Zr2CO (R-3m) (+1% uniaxial strain along [0001]) was studied in r2SCAN, where its lattice constant a equals 3.272 Å, its lattice constant c equals 16.45 Å, its density equals 6.871 g/cm³, its mean distance to the nearest neighbour equals 2.303 Å, its shortest distance from C to its first shell of neighbours equals 2.269 Å and its longest distance from C to its first shell of neighbours equals 2.269 Å.
Within PET-OMat-S (machine-learned potential), Al2As2In2PSb (Pm, No. 6) (remark: without LO-TO splitting) is found to have a highest zone-center phonon frequency of 368 cm⁻¹.
In2AlGaSe4 (P1) was studied in PET-MAD-S 1.6 (machine-learned potential), where its volume equals 27.8 Å³ per atom.
Within HSE06, Ti2Ru3Ni intermetallic (R-3m, No. 166) (remark: doubtful: it includes the strain energy of another functional's geometry) is found to have a formation energy of -0.22 eV per atom.
Within PET-OMAD-S (machine-learned potential), LiHTe (Ama2) (remark: doubtful: it relaxed to a cell whose proportions differ from the given one's by over 8%) is found to have a lowest optical phonon at the zone centre (negative if imaginary) of 50.99 cm⁻¹.
Within optB86b-vdW, CaGeS2 (Pm) is found to have a formation energy of -1.40 eV per atom.
Cl5NbRb2Se (I4mm, No. 107) (at 2 GPa) was studied in r2SCAN, where its volume equals 26.6 Å³ per atom.
In the lab, GeTe (Fm-3m) shows a volume of 27.16 Å³/atom (diffraction). germanium telluride (R-3m, No. 166) was studied in LDA, where its volume equals 25.9 Å³ per atom.
Within r2SCAN, B3N2P (Cmcm, No. 63) (remark: doubtful: it includes the strain energy of another functional's geometry) is found to have a formation energy of -0.66 eV per atom.
Within HSE06, Ga7NSb6 (R3m, No. 160) is found to have a calculated band gap of 0.00 eV.
Within DD-PBE0, calcium cadmium mercury fluoride (CaCdHgF6) (Imm2, No. 44) (on the lattice of SrCaHgF6) is found to have a calculated band gap of 6.58 eV.
indium(I) sulfide (Cmcm, No. 63) (-1.5% biaxial strain in the (001) plane) was studied in PBEsol, where its volume equals 23.3 Å³ per atom.
Within PBEsol+D3(BJ), gallium aluminum arsenide (GaAl4As5) (I-4m2, No. 119) is found to have a volume of 22.7 Å³ per atom.
FInMoO4 (C2/m, No. 12) (-3% uniaxial strain along [001]) was studied in PBEsol, where its energy relative to the unstrained cell equals 0.545 meV/atom and its uniaxial stress, positive in tension equals -0.297 GPa.
calcium manganese antimonide (CaMn2Sb2) (P2_1/m, No. 11) was studied in r2SCAN (remark: doubtful: it relaxed to a cell whose proportions differ from the given one's by over 8%), where its net magnetic moment equals 1.68 μB per atom.
Within N12, barium fluorosilicate (Fm-3m, No. 225) is found to have a bulk modulus of 49 GPa.
copper mercury gallium telluride (CuHg2GaTe4) (I-4, No. 82) was studied in rMGGAC (remark: doubtful: the run may have ended in a false, metastable or unconverged electronic or spin state), where its calculated band gap equals 0.76 eV.
Zr4Cr intermetallic (R-3m, No. 166) was studied in r2SCAN (remark: doubtful: two programs disagree under PBEsol), where its density equals 6.731 g/cm³.
Ir5Co3 (P4/mmm) was studied in LDA, where its calculated band gap equals 0.00 eV.
Within MS-B86bl, cesium cadmium gallium chloride (CsCdGaCl6) (P312, No. 149) is found to have a volume of 34.7 Å³ per atom.
Within r2SCAN, Be3CdS2Se2 (R3m, No. 160) is found to have a lowest optical phonon at the zone centre (negative if imaginary) of 43.67 cm⁻¹, a mean electronic relative permittivity of 5.625 and a long-wavelength refractive index (mean over directions) of 2.372.
B2Mn2Si (Cmmm, No. 65) (-2.4% biaxial strain in the (001) plane) was studied in LDA, where its lowest optical phonon at the zone centre (negative if imaginary) equals 196.1 cm⁻¹.
In the lab, unstrained MnTe (P63/mmc) shows a volume of 25.70 Å³/atom (300 K, diffraction). Within PBEsol, manganese telluride (Cmc2_1, No. 36) (-2.4% biaxial strain in the (100) plane) is found to have a volume of 28.4 Å³ per atom.
Within r2SCAN, strontium nickel ruthenium germanide (SrNiRuGe2) (I-4m2, No. 119) (-1.5% biaxial strain in the (001) plane) is found to have a density of states within about 0.2 eV of the Fermi level of 0.295 states/eV per atom, an energy relative to the unstrained cell of 4.579 meV/atom and a mean in-plane stress, positive in tension of -2.623 GPa.
CaPtSiGe2 (I4mm) (+1.2% biaxial strain in the (110) plane) was studied in r2SCAN, where its lowest optical phonon at the zone centre (negative if imaginary) equals 100.5 cm⁻¹.
zinc indium tin oxide (ZnIn2SnO6) (R3, No. 146) was studied in r2SCAN, where its formation energy equals -1.77 eV per atom.
HfPtCuZn intermetallic (F-43m, No. 216) was studied in r2SCAN, where its formation energy equals -0.60 eV per atom.
calcium magnesium tin nitride (CaMg3SnN4) (Cm, No. 8) was studied in PBEsol (remark: doubtful), where its mean electronic relative permittivity equals 6.528 and its long-wavelength refractive index (mean over directions) equals 2.555.
Within r2SCAN, MgSSeZn (Cc, No. 9) is found to have a volume of 22.7 Å³ per atom.
indium gallium aluminum nitride (InGaAlN3) (P3m1, No. 156) was studied in PBEsol (remark: doubtful), where its hole mass (harmonic mean over directions) equals 0.381 m_e.
cadmium titanium bromide (CdTiBr6) (R-3, No. 148) was studied in r2SCAN+rVV10, where its hole mass (harmonic mean over directions) equals 0.917 m_e.
Within MACE-MPA-0 (machine-learned potential), calcium tin telluride (Ca2SnTe3) (P-3m1, No. 164) is found to have a formation energy of -1.20 eV per atom.